| Compound | Space group | Case | Method | Remark | Result | measured |
|---|---|---|---|---|---|---|
| Li6LaAs3 | R-3m | temperature: 300 | r2SCAN | - | lattice thermal conductivity along the most conductive direction at room temperature (BTE, r2SCAN) 2.27 W m-1 K-1; average lattice thermal conductivity κ_L at room temperature without isotope scattering (Boltzmann transport equation, r2SCAN) 2.14 W m-1 K-1; four-phonon (4ph) share of scattering among the phonons responsible for heat transport at room temperature from the Peierls–Boltzmann equation in r2SCAN 20.0 %; mean free path above which phonons carry half of the heat at room temperature (Boltzmann transport, r²SCAN) 14.5 nm; κ_lat along the a axis at room temperature from the phonon Boltzmann equation in r2SCAN 2.27 W m-1 K-1; κ_ph(300 K) parallel to b from the Peierls–Boltzmann equation at the r²SCAN level 2.27 W m-1 K-1 | - |
| MgGe3Te4 | Cm | temperature: 300 | r2SCAN+rVV10 | - | lattice thermal conductivity along the most conductive direction at room temperature (BTE, r2SCAN) 2.46 W m-1 K-1; average lattice thermal conductivity κ_L at room temperature without isotope scattering (Boltzmann transport equation, r2SCAN) 1.99 W m-1 K-1; four-phonon (4ph) share of scattering among the phonons responsible for heat transport at room temperature from the Peierls–Boltzmann equation in r2SCAN 17.4 %; mean free path above which phonons carry half of the heat at room temperature (Boltzmann transport, r²SCAN) 8.0 nm; κ_lat along the a axis at room temperature from the phonon Boltzmann equation in r2SCAN 1.79 W m-1 K-1; κ_ph(300 K) parallel to b from the Peierls–Boltzmann equation at the r²SCAN level 2.46 W m-1 K-1 | - |
| ordered Cd0.5Zn0.5Sb2 | P2_1/c | - | r2SCAN+rVV10 | - | lattice thermal conductivity along the most conductive direction at room temperature (BTE, r2SCAN) 5.07 W m-1 K-1 | - |
| potassium pentavanadate | P-1 | temperature: 300 | r2SCAN+rVV10 | - | lattice thermal conductivity along the most conductive direction at room temperature (BTE, r2SCAN) 0.73 W m-1 K-1; average lattice thermal conductivity κ_L at room temperature without isotope scattering (Boltzmann transport equation, r2SCAN) 0.61 W m-1 K-1; four-phonon (4ph) share of scattering among the phonons responsible for heat transport at room temperature from the Peierls–Boltzmann equation in r2SCAN 9.7 %; mean free path above which phonons carry half of the heat at room temperature (Boltzmann transport, r²SCAN) 12.7 nm; κ_lat along the a axis at room temperature from the phonon Boltzmann equation in r2SCAN 0.54 W m-1 K-1; κ_ph(300 K) parallel to b from the Peierls–Boltzmann equation at the r²SCAN level 0.59 W m-1 K-1 | - |
| ZnBeTe2 | I-42d | temperature: 300 | r2SCAN | - | lattice thermal conductivity along the most conductive direction at room temperature (BTE, r2SCAN) 16.31 W m-1 K-1; average lattice thermal conductivity κ_L at room temperature without isotope scattering (Boltzmann transport equation, r2SCAN) 16.92 W m-1 K-1; four-phonon (4ph) share of scattering among the phonons responsible for heat transport at room temperature from the Peierls–Boltzmann equation in r2SCAN 9.1 %; mean free path above which phonons carry half of the heat at room temperature (Boltzmann transport, r²SCAN) 184.2 nm; κ_lat along the a axis at room temperature from the phonon Boltzmann equation in r2SCAN 16.31 W m-1 K-1; κ_ph(300 K) parallel to b from the Peierls–Boltzmann equation at the r²SCAN level 16.31 W m-1 K-1 | - |
| Mg3CdPo4 | P-43m | temperature: 300 | r2SCAN+rVV10 | - | lattice thermal conductivity along the most conductive direction at room temperature (BTE, r2SCAN) 3.43 W m-1 K-1; average lattice thermal conductivity κ_L at room temperature without isotope scattering (Boltzmann transport equation, r2SCAN) 3.44 W m-1 K-1; four-phonon contribution to the total scattering rate of heat-carrying phonons at room temperature (dispersion-corrected r2SCAN) 28 %; mean free path above which phonons carry half of the heat at room temperature (Boltzmann transport, r²SCAN) 123.7 nm; κ_lat along the a axis at room temperature from the phonon Boltzmann equation in r2SCAN 3.43 W m-1 K-1; κ_ph(300 K) parallel to b from the Peierls–Boltzmann equation at the r²SCAN level 3.43 W m-1 K-1 | - |
| ordered PbSb0.25P0.75 | P-3 | temperature: 300 | r2SCAN+rVV10 | - | lattice thermal conductivity along the most conductive direction at room temperature (BTE, r2SCAN) 1.28 W m-1 K-1; average lattice thermal conductivity κ_L at room temperature without isotope scattering (Boltzmann transport equation, r2SCAN) 1.01 W m-1 K-1; four-phonon (4ph) share of scattering among the phonons responsible for heat transport at room temperature from the Peierls–Boltzmann equation in r2SCAN 10.8 %; mean free path above which phonons carry half of the heat at room temperature (Boltzmann transport, r²SCAN) 67.1 nm; κ_lat along the a axis at room temperature from the phonon Boltzmann equation in r2SCAN 1.28 W m-1 K-1; κ_ph(300 K) parallel to b from the Peierls–Boltzmann equation at the r²SCAN level 1.28 W m-1 K-1 | - |
| ZnGe5As2 | P-4m2 | temperature: 300 | r2SCAN | without scattering by electrons | lattice thermal conductivity along the most conductive direction at room temperature (BTE, r2SCAN) 30.36 W m-1 K-1; average lattice thermal conductivity κ_L at room temperature without isotope scattering (Boltzmann transport equation, r2SCAN) 29.35 W m-1 K-1; κ_lat along the a axis at room temperature from the phonon Boltzmann equation in r2SCAN 30.36 W m-1 K-1; κ_ph(300 K) parallel to b from the Peierls–Boltzmann equation at the r²SCAN level 30.36 W m-1 K-1; κ_L along c at room temperature (r2SCAN-BTE) 21.81 W m-1 K-1 | - |
| Al6Sb4Te3 | Cc | - | r2SCAN+rVV10 | - | lattice thermal conductivity along the most conductive direction at room temperature (BTE, r2SCAN) 8.85 W m-1 K-1 | - |
| Cu3GeO4 | P2/m | temperature: 300 | r2SCAN | without scattering by spins | lattice thermal conductivity along the most conductive direction at room temperature (BTE, r2SCAN) 16.79 W m-1 K-1; average lattice thermal conductivity κ_L at room temperature without isotope scattering (Boltzmann transport equation, r2SCAN) 12.50 W m-1 K-1; κ_lat along the a axis at room temperature from the phonon Boltzmann equation in r2SCAN 6.11 W m-1 K-1; κ_ph(300 K) parallel to b from the Peierls–Boltzmann equation at the r²SCAN level 13.63 W m-1 K-1; κ_L along c at room temperature (r2SCAN-BTE) 15.93 W m-1 K-1 | - |
| TlBiO3 | R3c | temperature: 300 | r2SCAN | - | lattice thermal conductivity along the most conductive direction at room temperature (BTE, r2SCAN) 2.86 W m-1 K-1; average lattice thermal conductivity κ_L at room temperature without isotope scattering (Boltzmann transport equation, r2SCAN) 2.80 W m-1 K-1; four-phonon (4ph) share of scattering among the phonons responsible for heat transport at room temperature from the Peierls–Boltzmann equation in r2SCAN 9.4 %; mean free path above which phonons carry half of the heat at room temperature (Boltzmann transport, r²SCAN) 21.4 nm; κ_lat along the a axis at room temperature from the phonon Boltzmann equation in r2SCAN 2.86 W m-1 K-1; κ_ph(300 K) parallel to b from the Peierls–Boltzmann equation at the r²SCAN level 2.86 W m-1 K-1 | - |
| vaterite-type thulium borate | C2/c | temperature: 300 | r2SCAN | - | lattice thermal conductivity along the most conductive direction at room temperature (BTE, r2SCAN) 6.36 W m-1 K-1; average lattice thermal conductivity κ_L at room temperature without isotope scattering (Boltzmann transport equation, r2SCAN) 5.28 W m-1 K-1; four-phonon (4ph) share of scattering among the phonons responsible for heat transport at room temperature from the Peierls–Boltzmann equation in r2SCAN 5.7 %; mean free path above which phonons carry half of the heat at room temperature (Boltzmann transport, r²SCAN) 89.2 nm; κ_lat along the a axis at room temperature from the phonon Boltzmann equation in r2SCAN 4.80 W m-1 K-1; κ_ph(300 K) parallel to b from the Peierls–Boltzmann equation at the r²SCAN level 4.63 W m-1 K-1 | - |
| KLa2Ga3GeAs4O2 | P2_1/m | temperature: 300 | r2SCAN | - | lattice thermal conductivity along the most conductive direction at room temperature (BTE, r2SCAN) 7.20 W m-1 K-1; average lattice thermal conductivity κ_L at room temperature without isotope scattering (Boltzmann transport equation, r2SCAN) 5.38 W m-1 K-1; four-phonon (4ph) share of scattering among the phonons responsible for heat transport at room temperature from the Peierls–Boltzmann equation in r2SCAN 7.0 %; mean free path above which phonons carry half of the heat at room temperature (Boltzmann transport, r²SCAN) 31.4 nm; κ_lat along the a axis at room temperature from the phonon Boltzmann equation in r2SCAN 6.35 W m-1 K-1; κ_ph(300 K) parallel to b from the Peierls–Boltzmann equation at the r²SCAN level 7.20 W m-1 K-1 | - |
| Mg4SnW2O12 | R-3 | temperature: 300 | r2SCAN | - | lattice thermal conductivity along the most conductive direction at room temperature (BTE, r2SCAN) 7.40 W m-1 K-1; average lattice thermal conductivity κ_L at room temperature without isotope scattering (Boltzmann transport equation, r2SCAN) 7.41 W m-1 K-1; four-phonon (4ph) share of scattering among the phonons responsible for heat transport at room temperature from the Peierls–Boltzmann equation in r2SCAN 2.9 %; mean free path above which phonons carry half of the heat at room temperature (Boltzmann transport, r²SCAN) 51.9 nm; κ_lat along the a axis at room temperature from the phonon Boltzmann equation in r2SCAN 7.40 W m-1 K-1; κ_ph(300 K) parallel to b from the Peierls–Boltzmann equation at the r²SCAN level 7.40 W m-1 K-1 | - |
| Mg4Nb2WO12 | R-3 | temperature: 300 | r2SCAN | - | lattice thermal conductivity along the most conductive direction at room temperature (BTE, r2SCAN) 5.71 W m-1 K-1; average lattice thermal conductivity κ_L at room temperature without isotope scattering (Boltzmann transport equation, r2SCAN) 5.65 W m-1 K-1; four-phonon (4ph) share of scattering among the phonons responsible for heat transport at room temperature from the Peierls–Boltzmann equation in r2SCAN 4.4 %; mean free path above which phonons carry half of the heat at room temperature (Boltzmann transport, r²SCAN) 41.7 nm; κ_lat along the a axis at room temperature from the phonon Boltzmann equation in r2SCAN 5.58 W m-1 K-1; κ_ph(300 K) parallel to b from the Peierls–Boltzmann equation at the r²SCAN level 5.58 W m-1 K-1 | - |
| BiRhO3 | R3c | temperature: 300 | r2SCAN | - | lattice thermal conductivity along the most conductive direction at room temperature (BTE, r2SCAN) 10.32 W m-1 K-1; average lattice thermal conductivity κ_L at room temperature without isotope scattering (Boltzmann transport equation, r2SCAN) 9.91 W m-1 K-1; four-phonon (4ph) share of scattering among the phonons responsible for heat transport at room temperature from the Peierls–Boltzmann equation in r2SCAN 4.7 %; mean free path above which phonons carry half of the heat at room temperature (Boltzmann transport, r²SCAN) 89.0 nm; κ_lat along the a axis at room temperature from the phonon Boltzmann equation in r2SCAN 9.69 W m-1 K-1; κ_ph(300 K) parallel to b from the Peierls–Boltzmann equation at the r²SCAN level 9.69 W m-1 K-1 | - |
| silver metasilicate | P2_1/c | - | r2SCAN | - | lattice thermal conductivity along the most conductive direction at room temperature (BTE, r2SCAN) 1.27 W m-1 K-1 | - |
| Lu4Zr3O12 | P-1 | - | r2SCAN | - | lattice thermal conductivity along the most conductive direction at room temperature (BTE, r2SCAN) 5.61 W m-1 K-1; κ_lat/α_linear (r2SCAN, 300 K) 0.81 MW/m | - |
| Ruddlesden-Popper Ba2SnO4 | I4/mmm | temperature: 300 | r2SCAN+rVV10 | - | lattice thermal conductivity along the most conductive direction at room temperature (BTE, r2SCAN) 7.22 W m-1 K-1; average lattice thermal conductivity κ_L at room temperature without isotope scattering (Boltzmann transport equation, r2SCAN) 6.65 W m-1 K-1; four-phonon (4ph) share of scattering among the phonons responsible for heat transport at room temperature from the Peierls–Boltzmann equation in r2SCAN 8.0 %; mean free path above which phonons carry half of the heat at room temperature (Boltzmann transport, r²SCAN) 48.7 nm; κ_lat along the a axis at room temperature from the phonon Boltzmann equation in r2SCAN 7.22 W m-1 K-1; κ_ph(300 K) parallel to b from the Peierls–Boltzmann equation at the r²SCAN level 7.22 W m-1 K-1 | - |
| Ca3Si8P14 | P2_1/c | - | r2SCAN | - | lattice thermal conductivity along the most conductive direction at room temperature (BTE, r2SCAN) 3.79 W m-1 K-1 | - |
| ScGa3N4 | P63mc | temperature: 300 | r2SCAN | - | lattice thermal conductivity along the most conductive direction at room temperature (BTE, r2SCAN) 62.11 W m-1 K-1; average lattice thermal conductivity κ_L at room temperature without isotope scattering (Boltzmann transport equation, r2SCAN) 57.85 W m-1 K-1; four-phonon (4ph) share of scattering among the phonons responsible for heat transport at room temperature from the Peierls–Boltzmann equation in r2SCAN 3.1 %; mean free path above which phonons carry half of the heat at room temperature (Boltzmann transport, r²SCAN) 226.0 nm; κ_lat along the a axis at room temperature from the phonon Boltzmann equation in r2SCAN 51.44 W m-1 K-1; κ_ph(300 K) parallel to b from the Peierls–Boltzmann equation at the r²SCAN level 51.44 W m-1 K-1 | - |
| chalcopyrite MgSiN2 | I-42d | temperature: 300, grain: 20 | r2SCAN | - | lattice thermal conductivity along the most conductive direction at room temperature (BTE, r2SCAN) 65.94 W m-1 K-1; average lattice thermal conductivity κ_L at room temperature without isotope scattering (Boltzmann transport equation, r2SCAN) 67.87 W m-1 K-1; four-phonon (4ph) share of scattering among the phonons responsible for heat transport at room temperature from the Peierls–Boltzmann equation in r2SCAN 1.9 %; mean free path above which phonons carry half of the heat at room temperature (Boltzmann transport, r²SCAN) 123.1 nm; κ_lat along the a axis at room temperature from the phonon Boltzmann equation in r2SCAN 65.94 W m-1 K-1; κ_ph(300 K) parallel to b from the Peierls–Boltzmann equation at the r²SCAN level 65.94 W m-1 K-1 | MgSiN2 (Pna21): thermal conductivity 23 W/(m K) (polycrystal, 300 K) |
| Rb2SnTe4 | P2_1/m | - | r2SCAN+rVV10 | - | lattice thermal conductivity along the most conductive direction at room temperature (BTE, r2SCAN) 0.43 W m-1 K-1 | - |
| Na2LiTaNb2O6 | R3m | temperature: 300 | r2SCAN | - | lattice thermal conductivity along the most conductive direction at room temperature (BTE, r2SCAN) 27.85 W m-1 K-1; average lattice thermal conductivity κ_L at room temperature without isotope scattering (Boltzmann transport equation, r2SCAN) 19.37 W m-1 K-1; four-phonon (4ph) share of scattering among the phonons responsible for heat transport at room temperature from the Peierls–Boltzmann equation in r2SCAN 16.5 %; mean free path above which phonons carry half of the heat at room temperature (Boltzmann transport, r²SCAN) 37.6 nm; κ_lat along the a axis at room temperature from the phonon Boltzmann equation in r2SCAN 27.85 W m-1 K-1; κ_ph(300 K) parallel to b from the Peierls–Boltzmann equation at the r²SCAN level 27.85 W m-1 K-1 | - |
| HgBe4Te4 | R3m | temperature: 300 | r2SCAN | - | lattice thermal conductivity along the most conductive direction at room temperature (BTE, r2SCAN) 17.10 W m-1 K-1; average lattice thermal conductivity κ_L at room temperature without isotope scattering (Boltzmann transport equation, r2SCAN) 14.95 W m-1 K-1; four-phonon (4ph) share of scattering among the phonons responsible for heat transport at room temperature from the Peierls–Boltzmann equation in r2SCAN 16.6 %; mean free path above which phonons carry half of the heat at room temperature (Boltzmann transport, r²SCAN) 56.1 nm; κ_lat along the a axis at room temperature from the phonon Boltzmann equation in r2SCAN 17.10 W m-1 K-1; κ_ph(300 K) parallel to b from the Peierls–Boltzmann equation at the r²SCAN level 17.10 W m-1 K-1 | - |
| zirconium dibromide | P6_3/mmc | temperature: 300 | r2SCAN+D4 | - | lattice thermal conductivity along the most conductive direction at room temperature (BTE, r2SCAN) 21.28 W m-1 K-1; average lattice thermal conductivity κ_L at room temperature without isotope scattering (Boltzmann transport equation, r2SCAN) 14.84 W m-1 K-1; four-phonon (4ph) share of scattering among the phonons responsible for heat transport at room temperature from the Peierls–Boltzmann equation in r2SCAN 4.4 %; mean free path above which phonons carry half of the heat at room temperature (Boltzmann transport, r²SCAN) 71.0 nm; κ_lat along the a axis at room temperature from the phonon Boltzmann equation in r2SCAN 21.28 W m-1 K-1; κ_ph(300 K) parallel to b from the Peierls–Boltzmann equation at the r²SCAN level 21.28 W m-1 K-1 | - |
| TlLaSe2 | Fd-3m | temperature: 300 | r2SCAN+rVV10 | - | lattice thermal conductivity along the most conductive direction at room temperature (BTE, r2SCAN) 1.16 W m-1 K-1; average lattice thermal conductivity κ_L at room temperature without isotope scattering (Boltzmann transport equation, r2SCAN) 1.17 W m-1 K-1; four-phonon (4ph) share of scattering among the phonons responsible for heat transport at room temperature from the Peierls–Boltzmann equation in r2SCAN 12.1 %; mean free path above which phonons carry half of the heat at room temperature (Boltzmann transport, r²SCAN) 25.1 nm; κ_lat along the a axis at room temperature from the phonon Boltzmann equation in r2SCAN 1.16 W m-1 K-1; κ_ph(300 K) parallel to b from the Peierls–Boltzmann equation at the r²SCAN level 1.16 W m-1 K-1 | - |
| NaInSb4 | Pnma | temperature: 300 | r2SCAN | - | lattice thermal conductivity along the most conductive direction at room temperature (BTE, r2SCAN) 1.27 W m-1 K-1; average lattice thermal conductivity κ_L at room temperature without isotope scattering (Boltzmann transport equation, r2SCAN) 0.62 W m-1 K-1; four-phonon (4ph) share of scattering among the phonons responsible for heat transport at room temperature from the Peierls–Boltzmann equation in r2SCAN 25.5 %; mean free path above which phonons carry half of the heat at room temperature (Boltzmann transport, r²SCAN) 9.1 nm; κ_lat along the a axis at room temperature from the phonon Boltzmann equation in r2SCAN 0.30 W m-1 K-1; κ_ph(300 K) parallel to b from the Peierls–Boltzmann equation at the r²SCAN level 1.27 W m-1 K-1 | - |
| CsRbAl6Ge2Sb4 | Pmn2_1 | - | r2SCAN | - | lattice thermal conductivity along the most conductive direction at room temperature (BTE, r2SCAN) 7.32 W m-1 K-1 | - |
| ordered Sn0.75Ge0.25Se | Pm | temperature: 300 | r2SCAN+rVV10 | - | lattice thermal conductivity along the most conductive direction at room temperature (BTE, r2SCAN) 3.06 W m-1 K-1; average lattice thermal conductivity κ_L at room temperature without isotope scattering (Boltzmann transport equation, r2SCAN) 1.76 W m-1 K-1; four-phonon (4ph) share of scattering among the phonons responsible for heat transport at room temperature from the Peierls–Boltzmann equation in r2SCAN 12.6 %; mean free path above which phonons carry half of the heat at room temperature (Boltzmann transport, r²SCAN) 15.3 nm; κ_lat along the a axis at room temperature from the phonon Boltzmann equation in r2SCAN 0.79 W m-1 K-1; κ_ph(300 K) parallel to b from the Peierls–Boltzmann equation at the r²SCAN level 3.06 W m-1 K-1 | - |
| ZnBeS2 | I-42d | temperature: 300, grain: 20 | r2SCAN | - | lattice thermal conductivity along the most conductive direction at room temperature (BTE, r2SCAN) 21.13 W m-1 K-1; average lattice thermal conductivity κ_L at room temperature without isotope scattering (Boltzmann transport equation, r2SCAN) 22.14 W m-1 K-1; four-phonon (4ph) share of scattering among the phonons responsible for heat transport at room temperature from the Peierls–Boltzmann equation in r2SCAN 7.4 %; mean free path above which phonons carry half of the heat at room temperature (Boltzmann transport, r²SCAN) 245.1 nm; κ_lat along the a axis at room temperature from the phonon Boltzmann equation in r2SCAN 21.13 W m-1 K-1; κ_ph(300 K) parallel to b from the Peierls–Boltzmann equation at the r²SCAN level 21.13 W m-1 K-1 | - |
| MgTeO4 | Cmmm | temperature: 300, grain: 20 | r2SCAN | - | lattice thermal conductivity along the most conductive direction at room temperature (BTE, r2SCAN) 49.93 W m-1 K-1; average lattice thermal conductivity κ_L at room temperature without isotope scattering (Boltzmann transport equation, r2SCAN) 31.26 W m-1 K-1; four-phonon (4ph) share of scattering among the phonons responsible for heat transport at room temperature from the Peierls–Boltzmann equation in r2SCAN 5.0 %; mean free path above which phonons carry half of the heat at room temperature (Boltzmann transport, r²SCAN) 62.8 nm; κ_lat along the a axis at room temperature from the phonon Boltzmann equation in r2SCAN 29.94 W m-1 K-1; κ_ph(300 K) parallel to b from the Peierls–Boltzmann equation at the r²SCAN level 11.01 W m-1 K-1 | - |